When CsFe2F5 (C2/c) is calculated with PBE+U, the cell parameter a is 9.430 Å, the unit cell dimension b is 10.91 Å, the lattice parameter c is 6.940 Å and the conventional-cell β is 128.2 °.
We ran r2SCAN on In2AlAs2Sb (P3m1) (at 3 GPa) and found that its cell parameter a is 4.246 Å, its lattice parameter c is 10.51 Å, its crystallographic density D_x is 5.344 g/cm3 and its nearest-neighbor distance averaged over all atoms is 2.579 Å.
When Cs3BrI2 (C2/m) (+2% biaxial strain in the (010) plane) is calculated with PBEsol, the cell parameter a is 19.17 Å, the unit cell dimension b is 6.171 Å, the lattice parameter c is 11.07 Å, the crystallographic density D_x is 4.547 g/cm3, the nearest-neighbor distance averaged over all atoms is 3.800 Å and the shortest Br nearest-neighbour distance is 3.761 Å.
When silver plumbite (C2/c) (-4.5% biaxial strain in the (001) plane) is calculated with r2SCAN, the cell parameter a is 8.285 Å, the unit cell dimension b is 8.500 Å, the lattice parameter c is 6.053 Å, the crystallographic density D_x is 8.928 g/cm3, the nearest-neighbor distance averaged over all atoms is 2.126 Å and the shortest Ag nearest-neighbour distance is 2.097 Å. Measurements on Ag2PbO2 (C2/c) find b = 8.704 Å (crystal structure refinement, on the paper's own axes).
We ran PBEsol on SrAl2HfO6 (P4/mmm) and found that its cell parameter a is 3.675 Å, its lattice parameter c is 7.366 Å, its crystallographic density D_x is 6.944 g/cm3 and its nearest-neighbor distance averaged over all atoms is 1.975 Å.
When Ca5ZnO6 (P-6m2) is calculated with r2SCAN, the cell parameter a is 3.949 Å, the lattice parameter c is 13.99 Å, the crystallographic density D_x is 3.179 g/cm3, the nearest-neighbor distance averaged over all atoms is 2.222 Å, the shortest Zn nearest-neighbour distance is 2.140 Å and the distance from Zn to its farthest first-shell neighbor is 2.280 Å.
When Ga3AlN4 (Pm) (-1.5% biaxial strain in the (001) plane) is calculated with PBEsol, the cell parameter a is 5.066 Å, the unit cell dimension b is 3.118 Å, the lattice parameter c is 5.534 Å, the crystallographic density D_x is 5.551 g/cm3, the nearest-neighbor distance averaged over all atoms is 1.907 Å and the shortest Ga nearest-neighbour distance is 1.924 Å.
When damiaoite (PtIn2) is calculated with PBE, the cell parameter a is 6.459 Å, the crystallographic density D_x is 10.47 g/cm3 and the nearest-neighbor distance averaged over all atoms is 2.797 Å. Experimentally, it has a = 6.364 Å (diffraction) and a density of 10.94 g/cm³ (damiaoite, given as specific gravity).
When fcc gold is calculated with PBEsol, the cell parameter a is 4.104 Å, the crystallographic density D_x is 18.92 g/cm3 and the nearest-neighbor distance averaged over all atoms is 2.902 Å. In experiments on it, a = 4.079 Å (fcc, 298 K, X-ray diffraction) and the density is 19.3 g/cm³ (pure).
We ran PBEsol on Ta2CrSi6 (C222) and found that its cell parameter a is 4.618 Å, its unit cell dimension b is 8.166 Å, its lattice parameter c is 6.458 Å, its crystallographic density D_x is 7.940 g/cm3 and its nearest-neighbor distance averaged over all atoms is 2.501 Å.
When HfZrO4 (I41/a) (+1.5% uniaxial strain along [001]) is calculated with r2SCAN, the cell parameter a is 5.059 Å, the lattice parameter c is 10.56 Å, the crystallographic density D_x is 8.204 g/cm3, the nearest-neighbor distance averaged over all atoms is 2.046 Å, the shortest O nearest-neighbour distance is 2.040 Å and the distance from O to its farthest first-shell neighbor is 2.077 Å.
When HfSeTe (P3m1) (-1.5% uniaxial strain along [1-100]) is calculated with PBE+D3(BJ), the cell parameter a is 3.752 Å, the lattice parameter c is 6.393 Å, the crystallographic density D_x is 8.132 g/cm3, the nearest-neighbor distance averaged over all atoms is 2.723 Å, the shortest Te nearest-neighbour distance is 2.870 Å and the distance from Te to its farthest first-shell neighbor is 2.881 Å.
We ran PBEsol on YLuSi2O7 (C2) (+0.75% uniaxial strain along [010]) and found that its cell parameter a is 6.772 Å, its unit cell dimension b is 8.918 Å, its lattice parameter c is 4.713 Å, its crystallographic density D_x is 5.155 g/cm3, its nearest-neighbor distance averaged over all atoms is 1.741 Å and its shortest Y nearest-neighbour distance is 2.225 Å.
We ran PBEsol on Si3C2Ge (Pmm2) (remark: doubtful: the k-mesh, or the interpolation on it, may be too coarse) and found that its cell parameter a is 3.088 Å, its unit cell dimension b is 10.58 Å, its lattice parameter c is 4.804 Å, its crystallographic density D_x is 3.829 g/cm3, its nearest-neighbor distance averaged over all atoms is 1.983 Å and its shortest Ge nearest-neighbour distance is 2.314 Å.
We ran r2SCAN on an ultrathin sheet of H2FeO2 and found that its cell parameter a is 3.229 Å, its vertical height h between the lowest and highest atoms is 3.969 Å, its shortest Fe nearest-neighbour distance is 2.127 Å and its distance from Fe to its farthest first-shell neighbor is 2.127 Å.
When zinc-blende gallium bismuthide is calculated with PBEsol, the cell parameter a is 6.333 Å, the crystallographic density D_x is 7.289 g/cm3 and the nearest-neighbor distance averaged over all atoms is 2.742 Å.
We ran PBEsol on RbLi4La (P6/mmm) (-2% uniaxial strain along [0001]) and found that its cell parameter a is 5.241 Å, its lattice parameter c is 8.680 Å, its crystallographic density D_x is 2.028 g/cm3, its nearest-neighbor distance averaged over all atoms is 3.271 Å, its shortest La nearest-neighbour distance is 3.393 Å and its distance from La to its farthest first-shell neighbor is 3.393 Å.
When CoSnH3 (Cmcm) is calculated with PBE+D3(BJ), the cell parameter a is 3.237 Å, the unit cell dimension b is 13.18 Å, the lattice parameter c is 4.684 Å, the crystallographic density D_x is 6.007 g/cm3, the nearest-neighbor distance averaged over all atoms is 1.482 Å and the shortest H nearest-neighbour distance is 0.921 Å.
When rutile titanium dioxide (P42/mnm) (-0.8% uniaxial strain along [001]) is calculated with PBE, the cell parameter a is 4.659 Å, the lattice parameter c is 2.944 Å, the crystallographic density D_x is 4.150 g/cm3, the nearest-neighbor distance averaged over all atoms is 1.954 Å, the shortest Ti nearest-neighbour distance is 1.954 Å and the distance from Ti to its farthest first-shell neighbor is 2.009 Å. In experiments on unstrained TiO2 (rutile, P42/mnm), the density is 4.17 g/cm³ (given as specific gravity). In experiments on unstrained TiO2 (tP6, P42/mnm), a = 4.59 Å.
We ran PBE+D3(BJ) on HfZrSn2S8 (P3m1) (+1.6% biaxial strain in the (0001) plane) and found that its cell parameter a is 3.702 Å, its lattice parameter c is 23.07 Å, its crystallographic density D_x is 4.632 g/cm3, its nearest-neighbor distance averaged over all atoms is 2.578 Å, its shortest Hf nearest-neighbour distance is 2.558 Å and its distance from Hf to its farthest first-shell neighbor is 2.558 Å.
We ran PBEsol on MnCoPtNi (Pmm2) (+0.5% biaxial strain in the (100) plane) and found that its cell parameter a is 2.634 Å, its unit cell dimension b is 3.597 Å, its lattice parameter c is 5.212 Å, its crystallographic density D_x is 12.36 g/cm3, its nearest-neighbor distance averaged over all atoms is 2.484 Å and its shortest Ni nearest-neighbour distance is 2.519 Å.
When hafnium titanate (Pmmm) (-2.4% uniaxial strain along [100]) is calculated with r2SCAN, the cell parameter a is 3.024 Å, the unit cell dimension b is 6.700 Å, the lattice parameter c is 6.737 Å, the crystallographic density D_x is 7.064 g/cm3, the nearest-neighbor distance averaged over all atoms is 1.991 Å and the shortest Ti nearest-neighbour distance is 1.965 Å. Experimentally, unstrained HfTiO4 (Pbcn) has a density of 7.21 g/cm³.
When Pr6Ni3Sn14 (Pmm2) is calculated with PBE, the cell parameter a is 4.596 Å, the unit cell dimension b is 4.607 Å and the lattice parameter c is 27.59 Å.
When In3Ga3NAs5 (Pm) (+0.8% uniaxial strain along [001]) is calculated with PBEsol, the cell parameter a is 6.979 Å, the unit cell dimension b is 4.015 Å, the lattice parameter c is 9.875 Å, the crystallographic density D_x is 5.654 g/cm3, the nearest-neighbor distance averaged over all atoms is 2.335 Å and the shortest N nearest-neighbour distance is 1.963 Å.
When BaSrScNbO6 (P4/nmm) (-3.6% uniaxial strain along [110]) is calculated with PBE, the cell parameter a is 5.737 Å, the lattice parameter c is 8.373 Å, the crystallographic density D_x is 5.535 g/cm3, the nearest-neighbor distance averaged over all atoms is 2.145 Å, the shortest Ba nearest-neighbour distance is 2.798 Å and the distance from Ba to its farthest first-shell neighbor is 3.031 Å.
We ran PBEsol on CoPd (R-3m) and found that its cell parameter a is 2.642 Å, its lattice parameter c is 12.71 Å, its crystallographic density D_x is 10.72 g/cm3, its nearest-neighbor distance averaged over all atoms is 2.610 Å, its shortest Pd nearest-neighbour distance is 2.610 Å and its distance from Pd to its farthest first-shell neighbor is 2.642 Å.
When MoCr3Si4 (R3) is calculated with PBEsol, the cell parameter a is 6.529 Å, the lattice parameter c is 8.080 Å, the crystallographic density D_x is 6.084 g/cm3 and the nearest-neighbor distance averaged over all atoms is 2.326 Å.
When AlB2-type niobium diboride is calculated with PBEsol, the cell parameter a is 3.094 Å, the lattice parameter c is 3.292 Å, the crystallographic density D_x is 6.967 g/cm3, the nearest-neighbor distance averaged over all atoms is 2.001 Å, the shortest Nb nearest-neighbour distance is 2.429 Å and the distance from Nb to its farthest first-shell neighbor is 2.429 Å. As measured, NbB2 (P6/mmm) has a = 3.089, c = 3.303 Å (ε, hexagonal) and a density of 6.9 g/cm³.
When ZrNbCN (R3m) (+3% uniaxial strain along [11-20]) is calculated with PBEsol, the cell parameter a is 3.194 Å, the lattice parameter c is 15.53 Å, the crystallographic density D_x is 7.495 g/cm3, the nearest-neighbor distance averaged over all atoms is 2.227 Å, the shortest Nb nearest-neighbour distance is 2.201 Å and the distance from Nb to its farthest first-shell neighbor is 2.278 Å.
When Li4BaEu2Pb8 (C2/m) is calculated with PBE+U, the cell parameter a is 18.75 Å, the unit cell dimension b is 7.060 Å, the lattice parameter c is 6.804 Å and the conventional-cell β is 99.60 °.
We ran PBEsol on TiPtSi2 (Pmmm) (-2.4% uniaxial strain along [010]) and found that its cell parameter a is 3.504 Å, its unit cell dimension b is 3.752 Å, its lattice parameter c is 4.249 Å, its crystallographic density D_x is 8.893 g/cm3, its nearest-neighbor distance averaged over all atoms is 2.567 Å and its shortest Si nearest-neighbour distance is 2.567 Å.
When MgAl (R-3m) (+0.5% uniaxial strain along [1-100]) is calculated with PBEsol, the cell parameter a is 3.046 Å, the lattice parameter c is 14.38 Å, the crystallographic density D_x is 2.218 g/cm3, the nearest-neighbor distance averaged over all atoms is 2.970 Å, the shortest Mg nearest-neighbour distance is 2.970 Å and the distance from Mg to its farthest first-shell neighbor is 3.046 Å.